DFT results

WC gives VHfSi [P-62m] a magnetic moment of 0.22 μB per atom. r2SCAN gives SnPd [Pnma] (uniaxial strain ∥ [100]: +1.5%) a volume of 19.6 Å³ per atom. Experimentally, unstrained SnPd (Pnma) has a volume of 18.74 Å³/atom (diffraction). HSE06+D3 gives CO<sub>2</sub>-III [Cmce] (remark: doubtful: two programs disagree under rVV10) a lattice constant a of 5.581 Å and a lattice constant b of 4.971 Å. PBEsol predicts that MnRbSb [P4/nmm] (using the RbMnBi cell parameters) has a magnetic moment of 1.44 μB per atom. vdW-DF3-opt2 gives Ag<sub>3</sub>SbO<sub>4</sub> [P-43n] a theoretical band gap of 0.00 eV. r2SCAN gives ordered Cs₀.₂₅Rb₀.₇₅GdSe₂ [No. 166] a volume of 31.9 Å³ per atom. MN15-L predicts that ordered Na<sub>0.5</sub>Li<sub>0.5</sub>ScS<sub>2</sub> [P3m1] (-4.5% equibiaxial strain in (0001)) has an electron effective mass of 0.76 electron masses. v2-sregTM gives MnGeSe4 [P2/m] (no spin) a density of states within about 0.4 eV of the Fermi level of 0.934 states/eV per atom. PET-OMat-S (machine-learned potential) gives Ni3ZnAg2Cu9 [Cm] a volume of 12.5 Å³ per atom. HSE06 gives PtPdLaGe<sub>2</sub> [I-4m2] a lowest optical phonon at the zone centre (negative if imaginary) of 35.02 cm⁻¹. SevenNet-0 (machine-learned potential) gives PdF<sub>2</sub> [P4<sub>2</sub>/mnm] (using the NiF<sub>2</sub> cell parameters) a lowest optical phonon at the zone centre (negative if imaginary) of -160.3 cm⁻¹. HSE06 predicts that rutile SnO<sub>2</sub> [P4<sub>2</sub>/mnm] ((100) in-plane biaxial strain of +3%, no out-of-plane cell relaxation) has an electron effective mass of 0.20 electron masses. Measurements on unstrained SnO2 (P42/mnm) find an electron mass of 0.3 m_e (density-of-states). HSE06 gives CsAsCl<sub>6</sub> [F-43m] (using the CsVCl<sub>6</sub> cell parameters) (remark: doubtful) a hole mass (harmonic mean over directions) of 2.871 m_e. PET-OMat-S (machine-learned potential) predicts that Fe<sub>2</sub>La<sub>3</sub>N<sub>6</sub> [I4/mmm] has a shear modulus (Hill average) of 73.23 GPa, a Young's modulus (Hill average) of 187.5 GPa, an elastic constant C11 of 227.6 GPa, an elastic constant C12 of 115.6 GPa, an elastic constant C13 of 79.07 GPa and an elastic constant C33 of 275.8 GPa. PET-OMat-S (machine-learned potential) gives PdCo [Pm-3m] a formation energy of 0.19 eV per atom. PBEsol gives WTiNa<sub>2</sub>N<sub>4</sub> [I-4] an elastic constant C33 of 92.30 GPa, an elastic constant C44 of 45.00 GPa, a Poisson's ratio (Hill average) of 0.284, a longitudinal speed of sound in a polycrystal of 5.011 km/s, a transverse speed of sound in a polycrystal of 2.752 km/s and an elastic Debye temperature of 373.0 K.